{"formula": "Rb2InBiI6", "sg": "No. 146", "case": "at 1 GPa", "xc": "PBEsol", "change in cell volume [%]": -7.224}
{"formula": "BSe", "sg": "No. 164", "xc": "vdW-DF3-opt2", "remark": "doubtful: it includes the strain energy of another functional's geometry", "formation energy per atom [eV atom⁻¹]": -0.18}
{"formula": "ScGaN2", "sg": "R-3m", "xc": "PET-OMAD-S (machine-learned potential)", "formation energy per atom [eV atom⁻¹]": -1.12}
{"formula": "Ta2MoSi", "sg": "No. 131", "xc": "r2SCAN", "phonon resistivity ρph perpendicular to c at T = 300 K [uOhm cm]": 52.38, "phonon resistivity ρph parallel to c at T = 300 K [uOhm cm]": 46.70, "λe-ph": 0.424, "average distance an electron travels between collisions at 300 K [nm]": 5.305}
{"formula": "In4Al3As2Sb5", "sg": "No. 160", "case": "+2% uniaxial strain along [0001]", "xc": "PBEsol", "lowest zone-centre optic mode frequency (negative when imaginary) [1/cm]": 22.77}
{"formula": "BeCu2BrCl3", "sg": "No. 8", "xc": "RS-DDH", "computed band-gap energy [eV]": 4.90}
{"formula": "Sr3Mg2Cu2As4", "sg": "No. 164", "xc": "r2SCAN", "electron effective mass m* [m_0]": 0.63}
{"formula": "IrRh", "sg": "Pmmn", "xc": "BEEF-vdW", "remark": "doubtful", "⟨vF⟩ [10⁵ m/s]": 4.413}
{"formula": "CaRuZn2", "sg": "No. 123", "xc": "HSE06", "elastic tensor component C13 [GPa]": 57.21, "elastic tensor component C33 [GPa]": 102.2, "elastic tensor component C44 [GPa]": 54.06, "ν_VRH": 0.267}
{"formula": "B3AlP2Sb2", "sg": "No. 156", "xc": "HSE06", "elastic tensor component C13 [GPa]": 35.53, "elastic tensor component C33 [GPa]": 291.3, "elastic tensor component C44 [GPa]": 68.09, "ν_VRH": 0.195, "theoretical Vickers hardness (Hv, empirical model) [GPa]": 12.90, "aggregate compressional wave velocity VP [km/s]": 7.098}
{"formula": "B2PAs", "sg": "No. 122", "case": "-4.5% uniaxial strain along [110], other dimensions held", "xc": "r2SCAN", "mean NN distance [Å]": 1.946, "d_min(B–first shell) [Å]": 1.922, "maximum first-shell B–neighbour separation r_max [Å]": 2.056}
{"formula": "Ba2In3Sn", "sg": "No. 8", "xc": "PET-OMAD-S (machine-learned potential)", "remark": "doubtful: it relaxed to a cell whose proportions differ from the given one's by over 8%", "volume per atom [A^3/atom]": 31.5}
{"formula": "Cu3Ti", "sg": "No. 225", "xc": "PBEsol", "lowest zone-centre optic mode frequency (negative when imaginary) [1/cm]": 157.9}
{"formula": "TiGeSi2O8", "sg": "No. 71", "case": "+1.6% biaxial strain in the (001) plane, other dimensions held", "xc": "rigid-ion Morse (force field)", "strain energy per atom [meV atom⁻¹]": 10.41, "average in-plane stress (tensile positive) [GPa]": 10.99}
{"formula": "RuGe2", "sg": "No. 12", "case": "at 5 GPa", "xc": "WC", "near-Fermi-level density of states (DOS, window half-width ≈ 0.2 eV) [states/eV per atom]": 0.220}
{"formula": "V2WTi2", "sg": "No. 166", "xc": "r2SCAN", "electron-phonon resistivity at 300 K [uOhm cm]": 55.2}
{"formula": "ScInS3", "sg": "No. 11", "case": "+0.75% uniaxial strain along [010]", "xc": "rVV10", "volume per atom [A^3/atom]": 25.2}
{"formula": "Ca2Zn2SiGe", "sg": "P-6m2", "xc": "PET-OMAD-S (machine-learned potential)", "formation energy per atom [eV atom⁻¹]": -0.52}
{"formula": "V4CrMo3", "sg": "No. 69", "xc": "r2SCAN+rVV10", "near-Fermi-level density of states (DOS, window half-width ≈ 0.2 eV) [states/eV per atom]": 0.908}
{"formula": "Sr2Ag2AsPO8", "sg": "Amm2", "xc": "HSE06", "remark": "doubtful: it includes the strain energy of another functional's geometry", "excess enthalpy over a mechanical mixture of Cmcm SrAgAsO4 and Cmcm SrAgPO4 [meV atom⁻¹]": 3.764}
{"formula": "LuOF", "sg": "No. 166", "xc": "HSE06", "highest Γ-point phonon frequency of the simulation cell [1/cm]": 585.2}
{"formula": "In5AlAs2Sb4", "sg": "No. 156", "case": "+1% biaxial strain in the (0001) plane", "xc": "r2SCAN", "volume per atom [A^3/atom]": 32.4}
{"formula": "K4AgCl5", "sg": "No. 166", "xc": "r2SCAN", "volume per atom [A^3/atom]": 28.6}
{"formula": "Bi4Te4SeS", "sg": "No. 10", "xc": "MACE-MPA-0+D3(BJ) (machine-learned potential)", "volume per atom [A^3/atom]": 31.5}
{"formula": "MgO", "sg": "No. 225", "case": "+2.25% uniaxial strain along [111]", "observed": "unstrained MgO (Fm-3m): volume 9.34 Å³/atom (diffraction)", "xc": "rigid-ion Morse (force field)", "volume per atom [A^3/atom]": 9.6}
{"formula": "ScAg3As2O8", "sg": "No. 12", "xc": "SevenNet-0 (machine-learned potential)", "volume per atom [A^3/atom]": 14.0}
{"formula": "TiNbWCu", "sg": "Pmmm", "xc": "MACE-MPA-0 (machine-learned potential)", "compression modulus [GPa]": 176}
{"formula": "Mn2BiS", "sg": "No. 12", "xc": "r2SCAN", "near-Fermi-level density of states (DOS, window half-width ≈ 0.4 eV) [states/eV per atom]": 0.322, "spin polarization near EF [%]": -11.44, "maximum local spin moment [μB]": 4.362}
{"formula": "perovskite Ti3AlC", "xc": "SCAN+rVV10", "near-Fermi-level density of states (DOS, window half-width ≈ 0.4 eV) [states/eV per atom]": 0.639}
{"formula": "RuPSe", "sg": "No. 14", "case": "+2.25% biaxial strain in the (001) plane", "xc": "r2SCAN", "volume per atom [A^3/atom]": 17.0}
{"formula": "YZn3Sb3", "sg": "P63/mmc", "xc": "HSE06", "computed minimum vertical band gap [eV]": 0.683}
{"formula": "Cd5Se3Te2", "sg": "Imm2", "xc": "PET-OMAD-S (machine-learned potential)", "remark": "without LO-TO splitting", "highest Γ-point phonon frequency [1/cm]": 190}